First-principles data

Crystal & Space group & System & Functional & Remark & Result & experiment \\
\hline
Ca$_2$Os$_2$Ge$_2$C & No. 12 & sheared by +3.6% between the [010] and [001] axes & DFT (r2SCAN) & - & lowest optical phonon at the zone centre (negative if imaginary) 104.3 cm⁻¹ & - \\
Mn$_2$CoAl & No. 216 & (110) in-plane biaxial strain of +3%, no out-of-plane cell relaxation & DFT (PBEsol) & doubtful & net moment 0.50 μB per atom & unstrained Mn2CoAl (F-43m): saturation moment per atom 0.4875 μB (polycrystal, 5 K, SQUID) \\
Ba$_3$SrHf$_2$SeS$_7$ & No. 1 & - & DFT (PBEsol) & - & transverse speed of sound in a polycrystal 1.563 km/s; elastic Debye temperature 168.8 K & - \\
ordered Hf$_{1.5}$Zr$_{0.5}$Rh & No. 123 & - & DFT (PBEsol) & - & density of states within about 0.2 eV of the Fermi level 0.784 states/eV per atom; shear modulus (Hill average) 58.61 GPa; Young's modulus (Hill average) 155.5 GPa; elastic constant C11 235.6 GPa; elastic constant C12 128.0 GPa; elastic constant C13 109.7 GPa & - \\
Ba$_2$Bi$_2$O$_5$ & No. 46 & using the Ba$_2$In$_2$O$_5$ cell parameters & PBEsol+D3(BJ) & - & density of states within about 0.4 eV of the Fermi level 0.146 states/eV per atom & - \\
SrAgNiZn & No. 160 & - & BEEF-vdW & - & energy of formation -0.13 eV per atom & - \\
RhPdCuAl & F-43m & at 3 GPa & WC & - & volume 13.0 Å³ per atom & - \\
Cs2Na3LiAs2 & Pm & - & PET-OMat-S (machine-learned potential) & - & bulk modulus 13 GPa & - \\
NiB & No. 62 & - & hybrid DFT (HSE06) & - & theoretical band gap 0.00 eV & NiB (Cmcm): band gap 0 eV (metallic, no gap) \\
Zn4Se2STe & Pm & - & Stillinger-Weber (force field) & - & shear modulus (Hill average) 34.33 GPa; Young's modulus (Hill average) 90.08 GPa; highest zone-centre vibration of the computed cell 415.5 cm⁻¹; Poisson's ratio (Hill average) 0.312; longitudinal speed of sound in a polycrystal 4.964 km/s; transverse speed of sound in a polycrystal 2.595 km/s & - \\
CaY$_2$P & No. 166 & - & N12 & - & density of states within about 0.2 eV of the Fermi level 1.082 states/eV per atom; mean Fermi velocity 2.255 10⁵ m/s & - \\
M'-LuTaO4 & P2/c & +1.2% biaxial strain in the (100) plane & DFT (r2SCAN) & - & longest distance from Ta to its first shell of neighbours 2.191 Å; strain normal to the (100) plane -0.717 % & - \\
KAgGa$_2$S$_4$ & No. 121 & - & DFT (r2SCAN) & - & lowest optical phonon at the zone centre (negative if imaginary) 39.27 cm⁻¹; mean electronic relative permittivity 5.127; long-wavelength refractive index (mean over directions) 2.264 & - \\
HgCd3S2Se2 & R3m & - & DFT (PBEsol) & doubtful: the gap is so narrow that the bands may be crossed or inverted & theoretical band gap 0.04 eV & - \\
Cu$_2$HgGeSe$_2$Te$_2$ & No. 42 & (010) in-plane biaxial strain of +1.6%, no out-of-plane cell relaxation & PET-OMAD-S (machine-learned potential) & - & lowest optical phonon at the zone centre (negative if imaginary) 30.13 cm⁻¹ & - \\
ordered ZnSe$_{0.125}$Te$_{0.875}$ & No. 111 & - & PBEsol+D3(BJ) & - & theoretical smallest direct gap 1.154 eV & - \\
LaTi$_2$MgC & No. 123 & - & SCAN+rVV10 & - & volume 19.5 Å³ per atom & - \\
Be$_2$CuAlTe$_4$ & No. 121 & - & DFT (PBEsol) & - & elastic Debye temperature 280.6 K & - \\
HfTi$_2$SiC$_4$ & No. 156 & - & hybrid DFT (HSE06) & - & theoretical smallest direct gap 1.546 eV; hole mass (harmonic mean over directions) 1.176 m_e & - \\
TiRu3 & Pm-3m & - & DFT (PBEsol) & - & volume 13.8 Å³ per atom & - \\
Mn$_2$AlB$_2$ MAB phase & No. 65 & (001) in-plane biaxial strain of +3%, no out-of-plane cell relaxation & DFT (LDA) & - & density of states within about 0.2 eV of the Fermi level 0.656 states/eV per atom; spin polarisation near the Fermi level 14.44 %; largest spin moment on one atom 0.442 μB & unstrained Mn2AlB2 (Cmmm): ordered moment 0.71 μB (for Mn, at 1.6 K, by neutron diffraction) \\
PbN3Cl & P21/m & +0.8% uniaxial strain along [001] & DFT (PBEsol) & - & static permittivity 35.9 & - \\
La$_2$Ni$_2$Sn & No. 71 & using the La$_2$Pd$_2$Sn cell parameters & PBEsol+DMFT & - & largest lasting moment of a d shell in the paramagnet 0.109 μB; largest instantaneous moment of a d shell 1.007 μB; mass enhancement of the quasiparticles 1.282 & - \\
SrHfNb$_2$O$_8$ & No. 12 & - & DFT (r2SCAN) & - & volume 16.7 Å³ per atom & - \\
LiGaSnS4 & I-4 & - & vdW-DF-cx & doubtful: it includes the strain energy of another functional's geometry & energy of formation -0.81 eV per atom & - \\
Mn$_6$Al$_2$GaSi$_3$ & No. 71 & - & optB88-vdW & - & net moment 0.96 μB per atom & - \\
CaO$_2$ & No. 33 & (001) in-plane biaxial strain of -3% & DFT (r2SCAN) & - & longest distance from Ca to its first shell of neighbours 2.468 Å; strain normal to the (001) plane 2.969 % & - \\
TlPF$_6$ & No. 166 & - & TASK & - & theoretical band gap 8.73 eV & - \\
Ba$_2$MgInAu$_4$Zn$_4$ & No. 12 & - & optB88-vdW & doubtful: it includes the strain energy of another functional's geometry & energy of formation -0.51 eV per atom & - \\
Hf$_6$NiGa$_2$ & No. 189 & - & hybrid DFT (HSE06) & - & theoretical band gap 0.00 eV & - \\
KFeF6 & R-3m & - & DFT (r2SCAN) & - & energy of formation -2.38 eV per atom & - \\
Zn$_2$ScAl$_3$O$_8$ & No. 166 & - & MACE-MPA-0 (machine-learned potential) & - & volume 10.4 Å³ per atom & - \\